{"compound": "tetragonal copper indium gallium sulfide Cu2InGaS4", "space_group": "I-42m", "method": "PBEsol", "median energy of the optical transitions [eV]": 4.150}
{"compound": "cubic cesium rubidium vanadium nitride CsRbV2N4", "space_group": "F-43m", "method": "r2SCAN", "volume [Å³ per atom]": 17.8}
{"compound": "monoclinic Ru2As3P", "space_group": "Pm", "method": "r2SCAN", "onset of strong absorption (10 per μm) [eV]": 1.408, "reflectance at 589 nm [%]": 44.47, "refractive index at 589 nm": 4.733, "extinction coefficient at 589 nm": 1.109, "refractive index at 193 nm": 1.537, "extinction coefficient at 193 nm": 3.073}
{"compound": "SrCuO2", "space_group": "Cmcm", "system": "at 15 GPa", "method": "r2SCAN", "longest distance from Cu to its first shell of neighbours [Å]": 1.917, "change in volume [%]": -11.92}
{"compound": "Ni5Ag3", "space_group": "Cmmm", "system": "on the lattice of Ni5Cu3", "method": "PBEsol", "density of states within about 0.2 eV of the Fermi level [states/eV per atom]": 1.182, "spin polarisation near the Fermi level [%]": -51.76, "largest spin moment on one atom [μB]": 0.382}
{"compound": "monoclinic C5H10N2Te2", "space_group": "C2/c", "method": "HSE06+D3(BJ)", "remark": "doubtful", "mean electron effective mass [electron masses]": 1.78}
{"compound": "rhombohedral CdSiO3", "space_group": "R-3c", "method": "PBEsol", "shear modulus (Hill average) [GPa]": 123.0, "Young's modulus (Hill average) [GPa]": 315.7, "Poisson's ratio (Hill average)": 0.284, "longitudinal speed of sound in a polycrystal [km/s]": 7.755, "transverse speed of sound in a polycrystal [km/s]": 4.262, "elastic Debye temperature [K]": 673.9}
{"compound": "InGa6Sb4As3", "space_group": "R3m", "method": "r²SCAN50", "calculated band gap [eV]": 1.31}
{"compound": "tetragonal manganese silver tin sulfide Mn2AgSnS4", "space_group": "I-4", "method": "r2SCAN", "remark": "doubtful", "net magnetic moment [μB per atom]": 0.00}
{"compound": "NiPt6In", "space_group": "P4/mmm", "method": "PBEsol", "density [g/cm³]": 18.68, "mean distance to the nearest neighbour [Å]": 2.714, "lattice constant a [Å]": 3.914, "lattice constant c [Å]": 7.800, "mean distance from the Ni site to its 12 nearest neighbours [Å]": 2.720}
{"compound": "C8H8BrNO2", "space_group": "P21", "method": "rVV10", "calculated band gap [eV]": 2.29}
{"compound": "tetragonal lithium strontium gold oxide LiSr2AuO4", "space_group": "P4/mmm", "method": "HSE06", "calculated smallest direct gap [eV]": 3.042, "hole mass (harmonic mean over directions) [m_e]": 1.336}
{"compound": "rhombohedral LuGaB2O6", "space_group": "R-3", "system": "(0001)-plane biaxial strain: +1.5%", "method": "PBEsol", "hole mass (harmonic mean over directions) [m_e]": 1.899, "energy relative to the unstrained cell [meV/atom]": 4.810, "mean in-plane stress, positive in tension [GPa]": 5.450}
{"compound": "In2Al2NP3", "space_group": "P3m1", "system": "on the lattice of Ga2Al2NP3", "method": "HSE06", "calculated smallest direct gap [eV]": 0.278}
{"compound": "monoclinic cesium indium antimonide Cs2InSb", "space_group": "P2_1/m", "system": "-0.5% [010] uniaxial strain", "method": "HSE06", "calculated band gap [eV]": 0.79}
{"compound": "cubic thallium tin chloride Tl2SnCl6", "space_group": "Fm-3m", "method": "PBEsol", "lowest optical phonon at the zone centre (negative if imaginary) [cm⁻¹]": -26.72, "mean electronic relative permittivity": 4.055, "long-wavelength refractive index (mean over directions)": 2.014, "birefringence (extraordinary less ordinary index)": 0.000, "experiment": "refractive index 1.886 (powder, at 589 nm, grain immersion in white light)"}
{"compound": "orthorhombic CO2", "space_group": "Pnma", "system": "orthorhombic Pna2_1 symmetry before relaxation", "method": "rVV10", "energy relative to the Pnma structure [meV/atom]": 0.00}
{"compound": "tetragonal intermetallic MgScSn6", "space_group": "P4/mmm", "method": "r2SCAN", "formation energy [eV per atom]": -0.07}
{"compound": "Ta3Ir2", "space_group": "P4/mmm", "method": "SOGGA11", "calculated band gap [eV]": 0.00}
{"compound": "cubic cesium barium phosphide CsBaP", "space_group": "F-43m", "method": "PBEsol", "lowest optical phonon at the zone centre (negative if imaginary) [cm⁻¹]": 69.08, "onset of strong absorption (10 per μm) [eV]": 1.409, "reflectance at 589 nm [%]": 32.44, "refractive index at 589 nm": 3.253, "extinction coefficient at 589 nm": 1.083, "birefringence (extraordinary less ordinary index)": 0.000}
{"compound": "tetragonal intermetallic Mn2Ir4TlAl", "space_group": "P4/mmm", "method": "PBEsol", "remark": "not the ground state", "density of states within about 0.2 eV of the Fermi level [states/eV per atom]": 0.577, "spin polarisation near the Fermi level [%]": 36.14, "largest spin moment on one atom [μB]": 3.572, "orbital moment of the most magnetic element [μB]": 0.076, "shear modulus (Hill average) [GPa]": 96.76, "Young's modulus (Hill average) [GPa]": 253.8}
{"compound": "tetragonal rubidium cesium niobium oxide Rb2CsNbO4", "space_group": "I-42m", "method": "PBEsol", "formation energy [eV per atom]": -2.20}
{"compound": "zinc-blende BeS", "space_group": "F-43m", "system": "+2% biaxial strain in (001), no Poisson relaxation", "method": "PBEsol+D3(BJ)", "hole mass (harmonic mean over directions) [m_e]": 0.490, "energy relative to the unstrained cell [meV/atom]": 7.127, "mean in-plane stress, positive in tension [GPa]": 4.335}
{"compound": "trigonal B6PAs3Sb2", "space_group": "P3m1", "method": "r2SCAN", "hole mass (harmonic mean over directions) [m_e]": 0.278, "shear modulus (Hill average) [GPa]": 117.7, "Young's modulus (Hill average) [GPa]": 270.7, "elastic constant C11 [GPa]": 292.9, "elastic constant C12 [GPa]": 50.07}